How well do first-principles methods describe Ag(AsF6)F (Pnma)?

Volume
- experiment: 14.52 Å³/atom (diffraction)
- experiment: 14.36 Å³/atom (diffraction)
- calculated, r2SCAN+rVV10: 14.14 Å³/atom
- calculated, r²SCAN: 14.64 Å³/atom